monoclinic Al2As4Ca3 in C2/c, monoclinic (ε_biax = +2.4% in the (010) plane) was studied in DSH, where its calculated energy gap equals 1.97 eV.
tetragonal NiV in P4/mmm, tetragonal was studied in hybrid DFT (HSE06), where its ΔHf equals -0.11 eV/atom.
monoclinic AsBr2ClZn3 in Pm, monoclinic was studied in DFT (PBEsol), where its bulk modulus B equals 23 GPa.
Within DFT (PBEsol), InVO4 in Cmcm (-0.75% biaxial strain in the (100) plane) is found to have a static k value of 9.3.
tetragonal AsO5V in P4/nmm, tetragonal was studied in rVV10, where its ΔHf equals -1.80 eV/atom.
LiZr3 in Cmcm was studied in PET-MAD-S 1.6 (machine-learned potential), where its G_Hill equals 25.07 GPa, its VRH-averaged elastic modulus E equals 65.98 GPa, its Voigt-Reuss-Hill Poisson ratio ν_VRH equals 0.316, its isotropic aggregate VP equals 4.204 km/s, its transverse acoustic velocity vT in polycrystalline form equals 2.180 km/s and its θD from the mean sound velocity equals 258.9 K.
CsRb3Co2O4 in Amm2 was studied in DFT (r2SCAN), where its net magnetic moment μ equals 0.60 μB/atom.
rhombohedral F6GaSb in R-3, rhombohedral was studied in RPA@r2SCAN, where its ΔHf equals -2.49 eV/atom.
Within HSE12s, tetragonal GeTi2 in P4/nmm, tetragonal is found to have a calculated energy gap of 0.00 eV.
Within PET-OMat-S (machine-learned potential), orthorhombic HNaS in Cmcm, orthorhombic is found to have a volume of 17.4 Å^3/atom.
orthorhombic Ag6BiSb in Pmm2, orthorhombic was studied in MACE-MPA-0 (machine-learned potential), where its volume equals 20.7 Å^3/atom.
Within DFT (PBEsol), orthorhombic AlCuGa2La in Imm2, orthorhombic is found to have a volume of 18.7 Å^3/atom.
Within AM05, hexagonal AlCsSi in P-6m2, hexagonal (keeping the RbAlSi lattice) (remark: doubtful: the gap is so narrow that the bands may be crossed or inverted) is found to have a calculated minimum vertical band gap of 0.654 eV.
Within mBJ, trigonal Cd3Mg3Se5Te in P3m1, trigonal (uniaxial [0001] strain of -2.4%) is found to have a calculated energy gap of 1.77 eV.
Within PET-OMAD-S (machine-learned potential), cubic AlAuHf in F-43m, cubic (ε_biax = +1% in the (001) plane) is found to have a volume of 20.3 Å^3/atom.
monoclinic Ba2HN2 in C2/c, monoclinic was studied in SevenNet-0 (machine-learned potential), where its volume equals 21.9 Å^3/atom.
monoclinic AuCdGaTe3 in Cm, monoclinic was studied in GAM, where its lowest zone-centre optic mode frequency (negative when imaginary) equals 18.58 cm-1.
Within DFT (r2SCAN), orthorhombic MgO4Os in Pnc2, orthorhombic is found to have a D(E) averaged from about 0.4 eV below to about 0.4 eV above EF of 0.525 states/eV per atom.
Within HISS, hexagonal NiO2Sn in P63/mmc, hexagonal (remark: not the ground state; without LO-TO splitting) is found to have a highest Γ-point phonon frequency of 735 cm-1.
Within hybrid DFT (HSE06), Sc3GaN4 in Pmmm (+2.4% biaxial strain in the (010) plane) is found to have a calculated minimum vertical band gap of 1.597 eV.
orthorhombic BiMoN3 in Cmcm, orthorhombic was studied in DFT (PBEsol), where its lowest zone-centre optic mode frequency (negative when imaginary) equals -45.01 cm-1.
Within PBEsol+DMFT, hexagonal Cl3RbV in P63/mmc, hexagonal (keeping the CsVCl3 lattice) is found to have a max. long-lived d moment (PM state) of 2.951 Bohr magnetons and a maximum instantaneous local moment of a d shell of 3.026 Bohr magnetons.
Within optB88-vdW, tetragonal HfMoRhZr in P4mm, tetragonal is found to have a volume of 18.0 Å^3/atom.
monoclinic ordered CdI1.5Cl1.5 in C2, monoclinic was studied in hybrid DFT (HSE06), where its effective mass of electrons equals 1.06 mₑ.
Within DFT (PBEsol), Ag2ScPd2 in C2/m is found to have a mass density of 9.666 g/cm3, an average nearest-neighbor distance ⟨dNN⟩ of 2.761 Å, a lattice parameter a of 8.747 Å, a cell parameter along the b axis of 4.010 Å, a c lattice constant of 6.212 Å and a conventional unit cell angle β of 131.7 °.
Within PET-OMat-S (machine-learned potential), tetragonal Li2NaRbSe2 in P4mm, tetragonal is found to have an elastic stiffness c44 of 6.28 GPa, a Voigt-Reuss-Hill Poisson ratio ν_VRH of 0.269, an isotropic aggregate VP of 3.319 km/s, a transverse acoustic velocity vT in polycrystalline form of 1.865 km/s and a θD from the mean sound velocity of 210.1 K.
Within DFT (r2SCAN), orthorhombic InN7Sc6 in Immm, orthorhombic is found to have a volume of 11.6 Å^3/atom.
orthorhombic Mo2N in Pmmn, orthorhombic was studied in r2SCAN+SOC, where its ΔHf equals -0.36 eV/atom. Experiment gives Mo2N (I41/amd) a formation enthalpy of -81.9 kJ/mol, or -0.283 eV per atom (at 298 K, by combustion calorimetry).
tetragonal GeN4SiZn2 in I-4, tetragonal (ε_biax = -1% in the (001) plane) was studied in DD-RSH-CAM, where its calculated minimum vertical band gap equals 4.679 eV.
SrTiO3 in R-3 was studied in PBEsol+DMFT, where its max. long-lived d moment (PM state) equals 0.000 Bohr magnetons and its maximum instantaneous local moment of a d shell equals 1.164 Bohr magnetons.
orthorhombic GaIn3Mg2Pd6 in Cmmm, orthorhombic was studied in r2SCAN+SOC, where its ΔHf equals -0.64 eV/atom.
In4Ga2P3As3 in Pmm2 was studied in PET-MAD-S 1.6 (machine-learned potential), where its θD from the mean sound velocity equals 289.5 K.